Computed values

| compound | symmetry | system | theory | net magnetization [Bohr magnetons per atom] | lab value |
|---|---|---|---|---|---|
| ScNi3Si2 | P6/mmm | using the YNi3Si2 cell parameters | GGA-PBEsol | 0.0 | - |
| L10 CoPt | - | -0.5% uniaxial strain parallel to [001] | optB88-vdW | 1.1 | unstrained CoPt (P4/mmm): net moment 1.2 μB/atom |